DFT results

At the DFT-HSE06 level, Sc2Fe4SiGeC2 (space group Amm2) shows a V/N of 12 Å^3/atom.

At the DFT-PBEsol level, Sc₄FeBi (space group C2/c) shows a V/N of 22 Å^3/atom.

At the DFT-r2SCAN level, Ti2NbMo3 (space group Amm2) shows a V/N of 16 Å^3/atom.

According to DFT-HSE06, HfTiSi2 (space group C2) has a V/N of 16 Å^3/atom.

At the DFT-r2SCAN level, In2Te (space group Cmcm) shows a V/N of 31 Å^3/atom.

At the DFT-PBEsol level, Tl3AgH4 (space group Imm2) shows a V/N of 17 Å^3/atom.

According to rev-vdW-DF2, Zr2TiS4Se2 (space group Cm) has a V/N of 22 Å^3/atom.

According to DFT-PBEsol, AgAu₃O₄ (space group P1̄) (remark: doubtful: it relaxed to a cell whose proportions differ from the given one's by over 8%) has a V/N of 16 Å^3/atom.

According to DFT-r2SCAN, Y5Nb2O12 (space group C2/m) has a V/N of 13 Å^3/atom.

At the MACE-MPA-0 (machine-learned potential) level, FeCu₄Se₂S₂ (space group Fmm2) shows a V/N of 18 Å^3/atom.

According to HSE06+D3, Sc₂AsPS₈ (space group P1) has a V/N of 23 Å^3/atom.

At the DFT-PBEsol level, Pt₈Sb (space group C2/m) shows a V/N of 16 Å^3/atom.

According to PET-OMat-S (machine-learned potential), CaAl₂O₄ (space group P2₁/m) has a V/N of 11 Å^3/atom. As measured, CaAl2O4 (P21/c) has a volume of 12.76 Å³/atom (diffraction).

At the DFT-PBEsol level, ordered Ga₀.₂₅In₀.₇₅P₀.₇₅As₀.₂₅ (space group Pm) shows a V/N of 25 Å^3/atom.

At the PET-OMat-S (machine-learned potential) level, Ti2ZnN (space group Cmcm) shows a V/N of 13 Å^3/atom.

At the DFT-PBEsol level, MgTi₂C (space group R3m) shows a V/N of 15 Å^3/atom.

At the DFT-PBEsol level, Ta₄Re₃Ir (space group Pmmm) shows a V/N of 16 Å^3/atom.

According to DFT-r2SCAN, BaReF₆ (space group R3̄m) has a V/N of 15 Å^3/atom.

At the DFT-r2SCAN level, AuCu2GaTe4 (space group Amm2) shows a V/N of 27 Å^3/atom.

At the MACE-MPA-0 (machine-learned potential) level, VSnS4 (space group Imma) shows a V/N of 22 Å^3/atom.

According to MACE-MPA-0+D3(BJ) (machine-learned potential), K₂CuAuCl₂Br₄ (space group I4/mmm) has a V/N of 29 Å^3/atom.

According to DFT-HSE06, La2Co3RhPt6 (space group C2/m) (remark: not the ground state; doubtful: the cell isn't fully relaxed) has a V/N of 18 Å^3/atom.

According to PET-OMat-S+D3(BJ) (machine-learned potential), Rb₂TiBr₂Cl₄ (space group I4/mmm) has a V/N of 29 Å^3/atom.

According to DFT-PBEsol, Zr₂BN (space group Cmcm) has a V/N of 13 Å^3/atom.